Simulation summary

SrB$_{2}$PtO$_{6}$ (No. 148) by revPBE0 → calculated smallest direct gap 4.995 eV
ordered In$_{0.4}$Ga$_{0.6}$N (No. 119), at 2 GPa by DFT-r2SCAN → calculated smallest direct gap 0.861 eV; vs expt.: In0.4Ga0.6N (alloy, P63mc): band gap = 2.05 eV (film, optical transmission)